Simulation summary

SnCdO2 [P4mm], under 3 GPa | DFT-PBE | calculated bandgap 0.31 eV
PbSnO3 [R32] | PBE+D3(BJ) | calculated minimum direct energy gap 1.430 eV; vs expt.: PbSnO3 (Fd-3m): band gap 2.8 eV (powder, UV-vis diffuse reflectance)
Ga4N3Cl3, isolated sheet, uniaxially strained by -1% along a shortest lattice vector | PBE+D3(BJ) | effective mass of electrons 0.38 m_0
In3GaP4 [P-43m] | DFT-PBE | heat of formation -0.26 eV per atom
TiPtS4 [P2/m] | PBE+D3(BJ) | volume 18.2 Å^3/atom
CsCl-type LiAg [Pm-3m] | DFT-PBE | average DOS within approximately ±0.2 eV of the Fermi level 0.299 states/eV per atom | GH 13.88 GPa | modulus of elasticity (Hill average) 37.62 GPa | elastic stiffness coefficient c11 48.47 GPa | elastic stiffness coefficient c12 40.90 GPa | elastic stiffness coefficient c44 30.45 GPa
Mg2TiSiO6 [R-3], ordering with R-3 symmetry, 100% of pairs unlike | DFT-r2SCAN (remark: doubtful) | effective mass of electrons 2.29 m_0
Zr3HfO8 [P4/mmm], under 1.5 GPa | r2SCAN+SOC | effective mass of electrons 0.90 m_0
NaFeF4 [P21/c] | PBE+U | largest on-site spin moment 4.410 μB
NaMgNdHg [F-43m], uniaxially strained by +2% along [001] | SevenNet-l3i5 (machine-learned potential) (remark: not the ground state) | E(ε) − E(0) -0.004 meV atom⁻¹ | uniaxial stress (tension positive) -0.008 GPa
NaAgBr2 [P3m1], at the lattice parameters of NaAgCl2 | HSE06@PBE | calculated minimum direct energy gap 3.242 eV
Pb2BiTaO6 [R-3] | LAK | volume 15.7 Å^3/atom